Computed values

* Co7Al [Im-3m], compare: mixture: RPBE against the same mixture relaxed again energy above the competing-phase mixture (RPBE) 78 meV/atom
* cubic Li₂MnAlH₆ [Fm3̄m, #225]: r2SCAN meta-GGA V/N 7.4 Å³ per atom
* hexagonal molybdenum monoarsenide (MoAs) [P6̄m2, #187]: r2SCAN+rVV10 V/N 16.0 Å³ per atom
* CuSc2Te2F4 [C2/m]: r2SCAN+rVV10 V/N 20.1 Å³ per atom
* hexagonal RbLuCl₃ [P6₃/mmc, #194]: HSEsol net spin moment 0.00 μB/atom
* K5Sr3Nb4Mo4O24 [C2]: r2SCAN meta-GGA (remark: the magnetic order is undecided) maximum local magnetic moment 0.67 Bohr magnetons, saturation magnetization 0.03 T, magnitude of the spin polarization at the Fermi level 2 %
* triclinic Ag₂ScCl₇ [P1̄, #2]: r2SCAN+rVV10 V/N 24.8 Å³ per atom
* orthorhombic FeCo₄Pt₂Ga [Amm2, #38]: r2SCAN meta-GGA maximum local magnetic moment 3.16 Bohr magnetons, saturation magnetization 1.22 T, magnitude of the spin polarization at the Fermi level 70 %, min(E_non-FM) − EFM 22 meV per magnetic atom
* monoclinic LuGa₃O₆ [P2₁/c, #14]: r2SCAN meta-GGA computed band gap 2.90 eV
* Sn3Se7 [P-1]: r2SCAN+rVV10 E_f -0.38 eV atom⁻¹
* monoclinic copper metaborate (CuB₂O₄) [Pc, #7]: r2SCAN+U V/N 8.2 Å³ per atom [lab value: CuB2O4 (I-42d): volume 8.82 Å³/atom (diffraction)]
* triclinic GeIrO₃ [P1̄, #2]: r2SCAN meta-GGA V/N 10.3 Å³ per atom
* monoclinic MgSb₅ [C2/m, #12]: r2SCAN+rVV10 V/N 29.7 Å³ per atom
* tetragonal LaRh₂Ga₂(1 1 3) [P4/nmm, #129]: r2SCAN meta-GGA surface energy γ 1.37 J m-2
* monoclinic BeB₂O₄ [Pc, #7]: G₀W₀@r2SCAN, before the exciton computed G0W0 band gap without excitonic effects 11.88 eV
* monoclinic NbWO₄(1 0 0) [P2₁, #4]: r2SCAN meta-GGA ionization energy 4.15 eV
* hexagonal YMgPd [P6̄2m, #189]: r2SCAN meta-GGA mass density 5.61 g/cc, E_hull (compound itself excluded from the hull) -18 meV/atom, cohesive energy 4.00 eV atom⁻¹, Fermi-level density of states 0.83 per eV per atom
* triclinic ScAlSiO₅ [P1̄, #2]: r2SCAN+rVV10 net spin moment 0.00 μB/atom
* orthorhombic YFeOs [Pnma, #62]: r2SCAN meta-GGA G 46 GPa, Young's modulus 123 GPa
* monoclinic LiYMn₃O₈ [Cm, #8]: r2SCAN+U mass density 4.50 g/cc, E_hull (compound itself excluded from the hull) 28 meV/atom
* orthorhombic Ti₃Fe₂Rh₃Sn₃ [Imm2, #44], double counting: fixed, bands: r2scan, kelvin: 600: r2SCAN+DMFT at 600 K with a fixed double counting, paramagnetic DMFT spectral gap in the paramagnetic state 0.0 eV, max. long-lived local moment mz (DMFT, PM phase) 0.84 Bohr magnetons, max. local √⟨m_z²⟩ (DMFT) 1.83 Bohr magnetons
* triclinic Ba₂Sm₂ZnMn₂TiO₁₁ [P1, #1]: r2SCANh (remark: 4f levels left out) computed band gap 1.32 eV
* YCrNbO7 [P-1]: r2SCAN+rVV10 E_f -2.78 eV atom⁻¹
* monoclinic Hf₃V₂O₈ [P2/m, #10]: r2SCAN meta-GGA E_f -3.22 eV atom⁻¹